PBEsol gives Mg3Ga (#221) (remark: without LO-TO splitting) an ω_max(Γ) of 275 cm^-1.
r2SCAN predicts that Ti3CuN (#194) (same cell size and shape as Ti3AuN) has a near-Fermi-level density of states (DOS, window half-width ≈ 0.2 eV) of 0.765 states/eV per atom.
PET-MAD-S 1.6 (machine-learned potential) predicts that In2AlGaS4 (#121) (same cell size and shape as In2AlGaSe4) has a lowest ω_opt(Γ) (< 0 if imaginary) of -47.84 cm^-1.
r²SCANh+SOC gives NaBa2O6I (Fm-3m) an atomic volume of 14.4 Å^3/atom.
PET-OMAD-S (machine-learned potential) gives PdSn2 (Fm-3m) an atomic volume of 22.3 Å^3/atom. Experimentally, PdSn2 (I41/acd) has a volume of 21.37 Å³/atom (diffraction).
PET-OMat-S (machine-learned potential) gives Pb3HgSnS5 (#160) a formation energy of -0.40 eV per atom.
HSE06 gives RbAuClF2 (#12) a computed electronic band gap of 2.61 eV.
SevenNet-0 (machine-learned potential) predicts that Ta2WIr (Fm-3m) has an isotropic shear modulus μ (Hill approximation) of 12.32 GPa, a modulus of elasticity (Hill average) of 36.38 GPa, an elastic constant C11 of 266.8 GPa, an elastic constant C12 of 258.4 GPa, an elastic constant C44 of 24.42 GPa and a VRH Poisson's ratio of 0.477.